We ran r2SCAN meta-GGA on nickel monoboride in P21/m and found that its average volume per atom is 8 Å³ per atom. When NiB (Cmcm) is measured, the volume is 8.02 Å³/atom (diffraction). We ran PET-OMAD-S (machine-learned potential) on Ga3P2As in P3m1 (biaxial ε∥ = -2.25%, (0001) plane) and found that its lattice thermal conductivity (κxx + κyy + κzz)/3 at 300 K is 34.30 W/(m K), its lattice contribution to the thermal conductivity normal to the c axis at 300 K is 36.46 W/(m K), its κL along the c axis at 300 K is 29.99 W/(m K) and its directionally averaged lattice thermal conductivity at 300 K without isotope scattering is 35.36 W/(m K). When BaMgZn2Ge2 in C2/m is calculated with r2SCAN meta-GGA, the cell parameter a is 7.478 angstrom, the unit-cell parameter b is 4.339 angstrom, the unit-cell parameter c is 8.118 angstrom, the theoretical density is 5.518 g cm⁻³, the avg. NN distance rNN is 2.724 angstrom and the mean interatomic distance between barium and its 14 nearest neighbouring atoms is 3.594 angstrom. When 1T-MnSe2 in P-3m1 (+1.5% biaxial strain in the (0001) plane) is calculated with optB86b-vdW, the magnetic moment per atom is 0.9 μB/atom. When MnSe2 (P-3m1) is measured, the saturation moment per atom is 1.3 μB (monolayer, film, approximate, MBE-grown on GaSe-seeded GaAs). When Na2HgBr3Cl in Cm is calculated with r2SCAN meta-GGA, the average volume per atom is 30 Å³ per atom. When RbVSe2 in I-4m2 is calculated with OFR2 (remark: doubtful: it includes the strain energy of another functional's geometry), the E_f is -0.9 eV per atom. We ran r2SCAN meta-GGA on InAl2P2N in I-4m2 and found that its me* is 0.13 m0. We ran HSE06 hybrid DFT on VCr2 in I4/mmm and found that its density of electronic states g(E) within roughly 0.2 eV on either side of the Fermi level is 0.367 states/eV per atom and its average electron speed at the Fermi level is 6.751 10⁵ m/s. When CaLa2GeN in P4/mmm (lattice fixed to that of CaLa2SnN) is calculated with HISS, the density of electronic states g(E) within roughly 0.2 eV on either side of the Fermi level is 0.328 states/eV per atom. We ran PET-OMAD-S (machine-learned potential) on In2Ga5Sb7 in I-4m2 and found that its lowest zone-centre optic mode frequency (negative when imaginary) is 30.75 1/cm, its lattice thermal conductivity (κxx + κyy + κzz)/3 at 300 K is 9.513 W/(m K), its lattice contribution to the thermal conductivity normal to the c axis at 300 K is 11.09 W/(m K) and its directionally averaged lattice thermal conductivity at 300 K without isotope scattering is 9.600 W/(m K). When Mg2AgAl in P63/mmc is calculated with GGA-PBEsol, the C33 is 116.8 GPa, the C44 is 24.38 GPa, the Poisson's ratio (Hill) is 0.265, the longitudinal wave speed cL in a polycrystal is 5.308 km/s, the transverse sound velocity vt of the polycrystalline aggregate is 3.001 km/s and the θD from elastic constants is 372.2 K. We ran r2SCAN meta-GGA on GaAlAsSb in R3m (-1% biaxial strain in the (0001) plane) and found that its strain perpendicular to the (0001) plane is 0.482 %. When sodium auride in Fm-3m is calculated with PET-OMAD-S (machine-learned potential), the average volume per atom is 25 Å³ per atom. When Mg2Cd3Se3Te2 in R3m (under uniaxial strain of -3.6% in the [0001] direction) is calculated with GGA-PBEsol, the lowest zone-centre optic mode frequency (negative when imaginary) is 21.00 1/cm. We ran DFT-LDA on argutite (germania) (remark: doubtful: it includes the strain energy of another functional's geometry) and found that its E_f is -2.0 eV per atom. When it is measured, the formation enthalpy is -580 kJ/mol (tetragonal, 298 K). When Ba3SrTa2O9 in P-3m1 is calculated with r2SCAN+D3(BJ)-ATM, the lowest zone-centre optic mode frequency (negative when imaginary) is -92.61 1/cm, the average high-frequency dielectric constant is 4.115, the direction-averaged n(0) is 2.029 and the optical anisotropy Δn (ne − no) is -0.051.